* K4ZnAs2 (R-3m, #166), at 1 GPa: r²SCAN (remark: doubtful) hole mass (harmonic mean over directions) 2.353 m_e
* hexagonal ZnS, -3% biaxial strain in the (0001) plane, other dimensions held: PBE hole mass (harmonic mean over directions) 0.456 m_e; vs experiment: unstrained ZnS (P63mc): hole mass = 0.49 m_e (in the basal plane, top)
* NaTlS2 (R-3m, #166): LDA hole mass (harmonic mean over directions) 0.703 m_e
* defect chalcopyrite HgAl2S4: PW91 (remark: doubtful) hole mass (harmonic mean over directions) 2.256 m_e
* C (Fd-3m): revPBE hole mass (harmonic mean over directions) 0.343 m_e; vs experiment: hole mass = 1.1 m_e (diamond, 300 K)
* CaF2 (Fm-3m, #225), at 4 GPa: PBE hole mass (harmonic mean over directions) 1.874 m_e
* zinc-blende BP (F-43m): PBE+D3(BJ) hole mass (harmonic mean over directions) 0.285 m_e
* Zn2STe (P-4m2), +3.6% biaxial strain in the (001) plane: optB86b-vdW hole mass (harmonic mean over directions) 0.245 m_e
* rock-salt CaSe (Fm-3m), at 6 GPa: PBEsol hole mass (harmonic mean over directions) 0.352 m_e, shear modulus (Hill average) 42.63 GPa, Young's modulus (Hill average) 107.8 GPa, elastic constant C11 180.0 GPa, elastic constant C12 24.33 GPa
* rock-salt SrTe, +0.8% biaxial strain in the (001) plane: GLLB-SC hole mass (harmonic mean over directions) 0.419 m_e
* LiNbO2 (P63/mmc), at 8 GPa: r²SCAN hole mass (harmonic mean over directions) 0.605 m_e
* zinc-blende AlAs (F-43m), -1% uniaxial strain along [111]: TASK hole mass (harmonic mean over directions) 0.301 m_e
* CdP2O6 (P-31m, #162): r²SCAN hole mass (harmonic mean over directions) 1.354 m_e
* AlBP2 (P3m1), +0.5% biaxial strain in the (11-20) plane: PBE hole mass (harmonic mean over directions) 0.409 m_e, energy relative to the unstrained cell 0.632 meV/atom, mean in-plane stress, positive in tension 1.297 GPa
* Na2O (Fm-3m): mBJ (remark: doubtful) hole mass (harmonic mean over directions) 3.443 m_e
* ZnTe (F-43m): WC hole mass (harmonic mean over directions) 0.180 m_e; vs experiment: hole mass = 0.6 m_e (300 K)
* NaNCO (R3m, #160): LAK hole mass (harmonic mean over directions) 2.157 m_e
* RbLi3I4 (Pm-3m, #221): PBEsol hole mass (harmonic mean over directions) 0.718 m_e, shear modulus (Hill average) 8.84 GPa, Young's modulus (Hill average) 22.61 GPa, highest zone-centre vibration of the computed cell 163.2 cm⁻¹, Poisson's ratio (Hill average) 0.279, longitudinal speed of sound in a polycrystal 2.765 km/s
* SrPbMo2O8 (I-4, #82): LDA hole mass (harmonic mean over directions) 1.768 m_e, energy of mixing from SrMoO4 and PbMoO4 in the I41/a structure -0.018 meV/atom, shear modulus (Hill average) 32.04 GPa, Young's modulus (Hill average) 85.49 GPa, highest zone-centre vibration of the computed cell 885.1 cm⁻¹, Poisson's ratio (Hill average) 0.334